First-principles data

Crystal  Symmetry  Case  Theory  Remark  Result  experiment
Au1 Ga1 Mg2 Se4  I4̄2m  -  PBEsol  -  average volume per atom 25 Å³ per atom  -
Sc3Pt2In  P4/mmm  -  r²SCAN-L  -  density of states within about 0.2 eV of the Fermi energy 0.642 states/eV per atom  -
Fe2Cu4Al5In3  C2  -  PBEsol  -  unit-cell parameter a 5.945 Å; lattice parameter b 12.09 Å; c 5.923 Å; density ρ 6.597 g/cc; mean nearest-neighbor separation 2.501 Å; conventional unit-cell parameter β 90.81 °  -
Sb2Ir2O7  Fd-3m  -  PBEsol  -  density of states within about 0.4 eV of the Fermi energy 0.340 states/eV per atom  -
Al2Se3  I41md  -  WC  -  harmonic mean of the directional hole effective masses 0.577 m0  -
TaNbS8  P422  -  PET-OMat-S (machine-learned potential)  -  average volume per atom 19 Å³ per atom  -
La2MnAlO6  P4/mmm  -  PBEsol  -  density of states within about 0.2 eV of the Fermi energy 0.354 states/eV per atom; spin polarisation of the electronic states near the Fermi level -72.39 %; max. atomic spin moment ms 2.328 μ_B  -
Hf2 Ni1 Si2  C2/m  -  PET-OMat-S (machine-learned potential)  -  GH 95.63 GPa; VRH-averaged elastic modulus E 240.7 GPa; Poisson's ratio νH in the Hill approximation 0.258; polycrystalline longitudinal sound velocity 5.410 km s⁻¹; transverse sound velocity vt of the polycrystalline aggregate 3.088 km s⁻¹; ΘD (elastic) 408.7 K  -
C8 Si5 W3  P3m1  -  r²SCAN  -  density of states within about 0.4 eV of the Fermi energy 0.300 states/eV per atom  -
Al1 As1 B2 N2  Imm2  -  HSE06  -  computed Eg 0.0 eV  -
Ga2AsBi  I-42d  -  AM05  -  computed Eg 0.0 eV  -
Ga1 O4 V1  Pnc2  -  PBEsol  doubtful  electron effective mass m* 2.00 m0  -
Au2 Cu1 Pb1 S4  I4̄2m  -  PBEsol  -  density ρ 7.448 g/cc; mean nearest-neighbor separation 2.340 Å; unit-cell parameter a 5.657 Å; c 11.05 Å; avg. NN distance at the S site (4 neighbors) 2.440 Å  -
RbLi2CrO4  I-42m  spins alternating (001) planes  HSE06  -  computed Eg 2.7 eV  -
Al1 Co1 V1  I4mm  -  BEEF-vdW  -  formation energy per atom -0.3 eV/atom  -
Pb2 S1 Se3 Zn2  R3m  -  SG4  -  formation energy per atom -0.4 eV/atom  -
hcp In  P63/mmc  -  PBEsol  doubtful  average volume per atom 26 Å³ per atom  In (I4/mmm): volume 25.49 Å³/atom (diffraction)
In1 Li2 Na1 Rb4 Te4  I4̄2m  -  PET-OMat-S (machine-learned potential)  -  average volume per atom 37 Å³ per atom  -
CuAlF5  Immm  -  optB88-vdW  -  density of states within about 0.2 eV of the Fermi energy 0.186 states/eV per atom; spin polarisation of the electronic states near the Fermi level -99.96 %; max. atomic spin moment ms 0.764 μ_B  -
C6H5BrN2  P-1  at 4 GPa  HSE06+D3  doubtful  harmonic mean of the directional hole effective masses 5.172 m0  -
B2 Fe2 Mn1  P4/mbm  -  PBEsol  -  minimum optical phonon frequency ω_min at the Γ point (imaginary modes negative) 133.8 1/cm  -
Cd1 Pb1 Se3 Sn1  P3m1  -  PET-OMAD-S (machine-learned potential)  -  formation energy per atom -0.5 eV/atom  -
C6 N4  P2₁/c  (010) in-plane biaxial strain of -0.8%  HSE06+D3(BJ)  -  computed minimum direct band gap 3.020 eV  -
Pt2 Sn1 U1  P6₃/mmc  (0001) in-plane biaxial strain of +1.6%  PBEsol  -  average volume per atom 21 Å³ per atom  -
Cr4 Se8 V1  P3̄m1  -  HSE06  -  max. atomic spin moment ms 3.090 μ_B  -
Mg1 O6 Sn5  P4mm  3 GPa  rev-vdW-DF2  -  average volume per atom 16 Å³ per atom  -
Ba3GeAlSn2  Imm2  -1.5% uniaxial strain along [100]  r²SCAN  -  first-shell Al bond distance (max.) 2.709 Å; strain averaged over the two transverse directions 0.316 %  -
C6 Hf1 Mo2 Si3  P3m1  -  PBEsol  -  density of states within about 0.4 eV of the Fermi energy 0.309 states/eV per atom  -
C₁₀H₁₂N₂O₈S₂  P1̄  0.5 GPa  MGGAC  -  computed Eg 4.3 eV  -
Mo1 Nb1 W3  Fmm2  +3% uniaxial strain parallel to [010]  r²SCAN  doubtful  ΔE vs. the undeformed cell 12.97 meV per atom  -
Cd1 Hg1 S1 Te1  R3m  (0001) in-plane biaxial strain of +1%  rev-vdW-DF2  -  average volume per atom 32 Å³ per atom  -
As1 B1 P1 Sb1  R3m  -  r²SCAN  -  average volume per atom 19 Å³ per atom  -